At the GGA-PBE level, Cr12Lu2As7 [Pm] shows an average volume per atom of 15.0 Å³/atom.
At the MACE-MPA-0 (machine-learned potential) level, La3FeAl2O9 [P4/mmm] (-1% biaxial strain in the (001) plane) shows an average volume per atom of 11.3 Å³/atom.
When ZnNi (Pm-3m) is measured, the volume is 12.30 Å³/atom (diffraction). According to WC, ZnNi [R-3m] (C2/m symmetry prior to optimization) has an average volume per atom of 11.6 Å³/atom.
In experiments on GaAs (F-43m), the volume is 22.59 Å³/atom (diffraction). At the GGA-PBEsol level, wurtzite gallium arsenide shows an average volume per atom of 22.7 Å³/atom.